Hf2WAu in P4/mmm
functional: r²SCAN
density of states within about 0.2 eV of the Fermi level: 0.727 states/eV per atom
mean Fermi velocity: 4.444 10⁵ m/s

Pb3Si2 in R-3m, on the lattice of Sn3Si2
functional: optB88-vdW
density of states within about 0.2 eV of the Fermi level: 0.139 states/eV per atom

Cs2TeO4 in I4/mmm
functional: r²SCAN
remark: doubtful: two programs disagree under PBEsol
static dielectric constant: 20.0

A15 W
functional: r²SCAN
volume: 16.1 Å³ per atom
measured: volume 16.42 Å³/atom (diffraction)